We ran PBEsol on Na_Pb (site 3 of 3) in monoclinic Pb₃Sn₃Se₂Te₄ (Cm, No. 8) (1 out of 9) (remark: doubtful: the result may owe much to the strain of another method's geometry) and found that its computed widest DOS gap near the Fermi level EF is 0.364 eV.
We ran PBEsol on Te_S (site 1 of 3) in enargite-type Cu₃PS₄ (1 out of 16) and found that its computed widest DOS gap near the Fermi level EF is 0.740 eV and its computed energy of the lowest unoccupied state relative to the highest occupied state is 0.740 eV.
When neutral V_In (site 1 of 2) in monoclinic In₂Ga₅P₄As₃ (Cm, No. 8) (simulation box of 28 atoms) is calculated with LDA, the computed widest DOS gap near the Fermi level EF is 0.474 eV and the computed energy of the lowest unoccupied state relative to the highest occupied state is 0.000 eV.
We ran r2SCAN+rVV10 on monoclinic Al₃B₃P₄As₂ (Cm, No. 8) and found that its computed widest DOS gap near the Fermi level EF is 0.780 eV and its computed energy of the lowest unoccupied state relative to the highest occupied state is 0.780 eV.
When Sn_Ge (site 2 of 2) in tetragonal BeZnGe₂N₄ (I-4, No. 82) (1 out of 10) is calculated with HSE06, the computed widest DOS gap near the Fermi level EF is 3.587 eV and the computed energy of the lowest unoccupied state relative to the highest occupied state is 3.587 eV.
When Pb substituting for Ga (site 2 of 2) in GaAlB2N4 (P3m1) (12.5% Pb) is calculated with PBE0 (remark: doubtful), the computed widest DOS gap near the Fermi level EF is 1.904 eV.
When neutral V_O (site 1 of 3) in orthorhombic K₂TaNbO₆ (potassium tantalum niobium oxide) (Imm2, No. 44) (simulation box of 30 atoms) is calculated with r²SCAN (remark: doubtful: the moment doesn't fit the electron count, so bands are partly filled on this k-mesh), the computed widest DOS gap near the Fermi level EF is 2.404 eV and the computed energy of the lowest unoccupied state relative to the highest occupied state is 0.000 eV. Experimentally, undoped KTa0.5Nb0.5O3 (alloy) has a band gap of 3.6 eV.
We ran HSE06 on rhombohedral KRhTe₂ (potassium rhodium telluride) (R3m, No. 160) and found that its computed widest DOS gap near the Fermi level EF is 0.985 eV and its computed energy of the lowest unoccupied state relative to the highest occupied state is 0.985 eV.
We ran r2SCAN+D3(BJ) on In4Se3S (Pm) and found that its computed widest DOS gap near the Fermi level EF is 0.920 eV and its computed energy of the lowest unoccupied state relative to the highest occupied state is 0.920 eV.
When La_Sr in cubic LiSr₄B₃N₆ (Im-3m, No. 229) (1 out of 16) is calculated with PBEsol, the computed widest DOS gap near the Fermi level EF is 2.058 eV and the computed energy of the lowest unoccupied state relative to the highest occupied state is 0.000 eV.
When Ir_Ga in wolframite-type GaTaO₄ (doped with 12.5% iridium) is calculated with DD-r2SCANH+SOC, the computed widest DOS gap near the Fermi level EF is 3.849 eV and the computed energy of the lowest unoccupied state relative to the highest occupied state is 3.849 eV. When undoped GaTaO4 (P2/c) is measured, the band gap is 4.61 eV (powder, diffuse reflectance).
When neutral V_Co in rhombohedral BaCo₂P₂O₈ (R-3, No. 148) (simulation box of 52 atoms) is calculated with HSE12s (remark: doubtful: the cells may differ in a second way, such as a distortion that only some of them made, so their differences needn't come from the stated change), the computed widest DOS gap near the Fermi level EF is 2.289 eV.